Computed values

Calculations on Li2TaNbO6 (space group R-3) (uniaxially strained by +1.5% along [1-100]) with SevenNet-l3i5 (machine-learned potential) yield an E(ε) − E(0) of 1.482 meV/atom and a uniaxial tensile stress (negative in compression) of 2.864 GPa.

With PBE+U, we obtain for KNiGa3O6 (space group P-1) a formation enthalpy of -2.0 eV per atom.

Calculations on BiO2 (space group P42/mnm) with GGA-PBEsol yield a density of states within about 0.2 eV of the Fermi energy of 0.375 states/eV per atom.

With GGA-PBEsol, we obtain for Fe5Co2Pt2Mn (space group P4/mmm) a ρ of 11.83 g/cm^3, a mean NN distance of 2.454 Å, an a-axis length of 2.695 Å, a c-axis length of 16.27 Å and a ⟨dNN⟩ (Mn site, 12-fold coordination) of 2.498 Å.

Experimentally, Ti2O (P-3m1) has a = 2.959 Å (anti-CdI2 type, 298 K) and a density of 5 g/cm³ (hexagonal, X-ray density). With GGA-PBEsol, we obtain for anti-CdI2-type dititanium oxide an a-axis length of 2.954 Å, a c-axis length of 4.728 Å, a ρ of 5.194 g/cm^3, a mean NN distance of 2.111 Å, a minimum first-shell distance around O of 2.111 Å and a d_max from O to its first coordination shell of 2.111 Å.

Experimentally, unstrained TiN (B1, Fm-3m) has a density of 5.39 g/cm³ (298 K, composition about TiN0.97). With GGA-PBEsol, we obtain for rock-salt titanium mononitride (+1.5% (001) biaxial strain) a ρ of 5.393 g/cm^3, a mean NN distance of 2.090 Å, a minimum first-shell distance around Ti of 2.090 Å, a d_max from Ti to its first coordination shell of 2.135 Å and an out-of-plane strain normal to (001) of -0.610 %.

When Fe (Im-3m) is measured, the saturation moment per atom is 2.2 μB (bulk). Calculations on Fe (space group Fm-3m) with GGA-PBE (remark: doubtful) yield a total magnetic moment per atom of 0.0 μB per atom.

Calculations on ordered Sn1.5Si0.5C (space group P3m1) (under an applied pressure of 3 GPa) with PET-MAD-S 1.6 (machine-learned potential) yield a V/N of 18 Å^3/atom.

Calculations on defect chalcopyrite cadmium thiogallate (space group I-4) with WC yield a formation enthalpy of -0.7 eV per atom.

With LDA, we obtain for PtNiSi2 (space group Pmc21) a V/N of 13 Å^3/atom.

In experiments on MgTe (P63mc), the band gap is 3.49 eV (β, wurtzite, direct). Calculations on wurtzite magnesium telluride (starting prototype: wurtzite) with GW (G0W0@PBE) yield a calculated bandgap energy of 3.5 eV.

With GGA-PBE, we obtain for Y2GeSnO7 (space group Cm) a ⟨dNN⟩ (Sn site, 4-fold coordination) of 1.981 Å.

With WC, we obtain for spinel CdCr2Se4 (space group Fd-3m) a maximum local spin moment of 3.168 μ_B.

Calculations on Zr3TiO6Se2 (space group Pm) with GGA-PBE (remark: doubtful) yield an average electron effective mass of 3.19 m_0.

Calculations on NbSiC2 (space group R3m) with GGA-PBEsol yield a V/N of 12 Å^3/atom.

With PET-OMat-S (machine-learned potential), we obtain for ZrTi3Si2Ge2 (space group Pm) (-1.5% biaxial strain in the (001) plane) a V/N of 16 Å^3/atom.

As measured, SrCu4As2 (R-3m) has a volume of 17.08 Å³/atom (diffraction). With r²SCAN, we obtain for SrCu4As2 (space group R-3m) a V/N of 17 Å^3/atom.

With TPSS, we obtain for a 2D sheet of BiSbS3 a calculated bandgap energy of 0.9 eV.

Calculations on HfZr3N4 (space group P4/mmm) with SevenNet-l3i5 (machine-learned potential) yield an incompressibility of 248 GPa.

With LDA, we obtain for Ta4AlGeC2 (space group P-6m2) a formation enthalpy of -0.6 eV per atom.

With HSE03, we obtain for BaCaTi2O6 (space group I-42m) (+3.6% (100) biaxial strain) a calculated minimum direct band gap of 3.133 eV.

Calculations on SnSi4Ge5 (space group I-4) (-1.6% uniaxial strain along [001]) with GGA-PBEsol (remark: doubtful: the gap is so narrow that the bands may be inverted) yield an average electron effective mass of 0.26 m_0.

Calculations on ordered In0.75Ga0.25N (space group Pm) (uniaxially strained by +3% along [010]) with MACE-MPA-0 (machine-learned potential) yield a V/N of 15 Å^3/atom.

Calculations on B2NSb (space group P3m1) with LDA yield a formation enthalpy of 0.6 eV per atom.

With r2SCAN+rVV10, we obtain for WSnS3Te (space group P21/m) a density of states within about 0.4 eV of the Fermi energy of 0.286 states/eV per atom.

Calculations on CoNi4Cu5 (space group P-6m2) with EAM (force field) yield a V/N of 12 Å^3/atom.

With PET-OMAD-S (machine-learned potential), we obtain for ordered Sn0.125Si0.875C (space group P3m1) (+0.8% (0001) biaxial strain) an E(ε) − E(0) of 2.256 meV/atom and an average of the two in-plane principal stresses (tension taken as positive) of 4.047 GPa.

With SevenNet-l3i5 (machine-learned potential), we obtain for YScAlN3 (space group P3m1) an elastic constant C44 of 102.1 GPa.

Experimentally, unstrained PdFe (CuAu type, P4/mmm) has an ordered moment of 2.9 μB (for Fe, ordered state). Calculations on PdFe (space group Pm-3m) (same cell size and shape as CoFe) with GGA-PBE yield a density of states within about 0.2 eV of the Fermi energy of 1.185 states/eV per atom, a mean magnitude of the group velocity on the Fermi surface of 3.324 10⁵ m/s, a spin polarisation of the electronic states near the Fermi level of -83.63 % and a maximum local spin moment of 2.967 μ_B.

Calculations on ordered InP0.5Sb0.5 (space group R3m) with GGA-PBEsol (remark: doubtful) yield a density of states within about 0.2 eV of the Fermi energy of 0.045 states/eV per atom.

With HSE06@PBE, we obtain for MoSeTe (space group Pm) (uniaxially strained by +1% along [001]) a calculated minimum direct band gap of 1.237 eV.

With GLLB-SC, we obtain for Na4SnO3 (space group Cc) (-2.4% (100) biaxial strain, out-of-plane dimension fixed) a calculated minimum direct band gap of 4.097 eV.